DFT results

Formula  Symmetry  System  Method  Remark  Result  measured
In3AlSb4  P-43m  -  HISS  -  computed smallest direct gap 1.097 eV  -
InGa2BAs4  Pmm2  -  CAM-B3LYP  -  computed smallest direct gap 3.466 eV  -
zinc-blende SiGe  -  +3.6% biaxial strain in the (111) plane, other dimensions held  hybrid DFT (HSE06)  -  computed smallest direct gap 1.588 eV; energy relative to the unstrained cell 35.52 meV/atom; mean in-plane stress, positive in tension 6.773 GPa  -
MgCdS2  R3m  +0.5% uniaxial strain along [0001]  GW (G0W0@HSE06)  -  computed smallest direct gap 3.531 eV  -
Rb4SSe  P4/mmm  on the lattice of K4SSe  evGW@r2SCAN  -  computed smallest direct gap 4.391 eV  -
Cd5S2Se3  R3m  -  PBEsol0+SOC  -  computed smallest direct gap 1.986 eV  -
Cs2BeO2  I4/mmm  -  hybrid DFT (HSE06)  -  computed smallest direct gap 4.264 eV  -
iodine(I) bromide (IBr)  P21/c  at 2 GPa  HSE06+D3(BJ)  doubtful: it relaxed to a cell whose proportions differ from the given one's by over 8%  computed smallest direct gap 2.619 eV  -
Li3VS3Se  R3m  -  r2SCAN+SOC  -  computed smallest direct gap 2.284 eV  -
GaAl3N4  C2/m  -1% biaxial strain in the (001) plane  MGGAC  -  computed smallest direct gap 5.087 eV  GaAl3N4 (alloy, P63mc): band gap = 5.2 eV (film, doped, 295 K, photoluminescence)
MgY2F8  C2/m  +1.5% uniaxial strain along [010]  revPBE0  -  computed smallest direct gap 10.48 eV  -
ScGaN2  Cm  -  hybrid DFT (HSE06)  -  computed smallest direct gap 3.009 eV  -
beryllium selenide (BeSe)  P4/nmm  +1% uniaxial strain along [100]  HSE06+D3  -  computed smallest direct gap 3.547 eV; energy relative to the unstrained cell 0.681 meV/atom; uniaxial stress, positive in tension 1.260 GPa  unstrained BeSe (zincblende, F-43m): smallest direct gap = 5.5 eV (direct gap at zone centre)
tritin tetraoxide (Sn3O4)  P21/c  -  M06-HF  -  computed smallest direct gap 8.667 eV  -
Rb2SeBr4  I4/mmm  +1% biaxial strain in the (110) plane  DD-RSH-CAM  -  computed smallest direct gap 4.457 eV  -
GaAl2N3  P3m1  +2% biaxial strain in the (0001) plane, other dimensions held  DD-r2SCANH  -  computed smallest direct gap 4.728 eV  GaAl2N3 (alloy, P63mc): band gap = 4.87 eV (film, optical transmittance and reflectance)
YCd2AsO6  R3  -  GW (G0W0@HSE06)  -  computed smallest direct gap 4.122 eV  -
bismuth indate (BiInO3)  Pna21  -  DD-r2SCANH  -  computed smallest direct gap 4.848 eV  -
Cd2SeTe  P-4m2  -  SCAN  -  computed smallest direct gap 0.765 eV  -
In2ScGaN4  R3m  -  AM05  -  computed smallest direct gap 1.257 eV  -
InB4NAs4  R3m  -  SG4  -  computed smallest direct gap 0.205 eV  -
MgPbP2  I-42d  on the lattice of MgGeP2  hybrid DFT (HSE06)  -  computed smallest direct gap 1.729 eV  -
cubic perovskite strontium metasilicate  -  +3% uniaxial strain along [110], other dimensions held  r2SCAN+rVV10  -  computed smallest direct gap 3.880 eV  -
titanium nitride bromide (TiNBr)  R-3m  -  HSE06+D3(BJ)  -  computed smallest direct gap 2.258 eV  -
Hf2TiS5Se  Cm  +4.5% uniaxial strain along [100], other dimensions held  HSE06+D3(BJ)  -  computed smallest direct gap 1.181 eV; energy relative to the unstrained cell 5.930 meV/atom; uniaxial stress, positive in tension 1.761 GPa  -
In4P3As  P3m1  +1.6% uniaxial strain along [0001]  DFT (r2SCAN)  -  computed smallest direct gap 0.604 eV  -
CdZn5Se6  R3m  -  DD-RSH-CAM  -  computed smallest direct gap 2.414 eV  CdZn5Se6 (alloy, F-43m): band gap = 2.43 eV (295 K, free-exciton photoluminescence)
KNaCdTe2  I-4m2  -  DD-r2SCANH+SOC  -  computed smallest direct gap 2.183 eV  -
CsAgS  P4/nmm  -  DFT (r2SCAN)  -  computed smallest direct gap 1.407 eV  -
magnesium dioxide (MgO2)  Pa-3  -  GW (G0W0@HSE06)  -  computed smallest direct gap 8.571 eV  MgO2 (Pa-3): optical gap = 4.41 eV (nanostructure, UV-Vis absorption)
Cs4ClBr3  Pm-3m  -  hybrid DFT (HSE06)  -  computed smallest direct gap 5.546 eV  -
CsGaTe2  C2  -  DFT (r2SCAN)  -  computed smallest direct gap 2.018 eV  -